1. Ag2CrS2F [P-3m1], spins parallel: GAM V/N 18.0 Å³/atom
2. tetragonal FeRh2In [P4/mmm, tetragonal], spin-parallel state: r²SCAN V/N 15.0 Å³/atom
3. orthorhombic Mg2Pb3S3Se2 [Imm2, orthorhombic], under 2 GPa pressure: MACE-MPA-0 (machine-learned potential) V/N 24.0 Å³/atom
4. Cu6InSn2 [C2/m]: PBEsol V/N 16.0 Å³/atom
5. rhombohedral Hf2VCr2N5 [R3m, rhombohedral]: PBEsol (remark: doubtful) V/N 9.6 Å³/atom
6. NiIrCu6 [P4/mmm], +1% biaxial strain in the (001) plane: PBEsol V/N 11.7 Å³/atom
7. tetragonal Ba5SrLa2Zn8 [I4/mmm, tetragonal]: HSE06 V/N 32.1 Å³/atom
8. triclinic C8H10BrNO [P-1, triclinic]: SevenNet-0+D3(BJ) (machine-learned potential) V/N 9.4 Å³/atom; vs lab value: volume = 10.09 Å³/atom (295 K, diffraction)
9. V2RuNi2Si4 [P3m1]: PBEsol V/N 14.0 Å³/atom
10. trigonal bismuth sulfobromide [P3m1, trigonal]: BLYP+D3 V/N 31.1 Å³/atom; vs lab value: BiSBr (Pnma): volume = 26.00 Å³/atom (diffraction)
11. trigonal Co3CuAl2 [P3m1, trigonal], under 4.5 GPa pressure: EAM (force field) (remark: doubtful: it relaxed to a cell whose proportions differ from the given one's by over 8%) V/N 12.3 Å³/atom
12. tetragonal Al5As4Sb [I-4, tetragonal], ε_[001] = +1.5%, uniaxial: HSE06 V/N 24.2 Å³/atom
13. hexagonal EuHgPb [P63mc, hexagonal]: MACE-MPA-0 (machine-learned potential) V/N 30.3 Å³/atom
14. orthorhombic MoTiSe4 [Cmmm, orthorhombic]: OFR2 V/N 21.6 Å³/atom
15. trigonal MgAl2SnO6 [P-3m1, trigonal]: rigid-ion Morse (force field) (remark: doubtful: it relaxed to a cell whose proportions differ from the given one's by over 8%) V/N 10.5 Å³/atom
16. rhombohedral Ti4IrNi3 [R-3m, rhombohedral], biaxially strained by -0.8% in the (0001) plane: SOGGA V/N 13.3 Å³/atom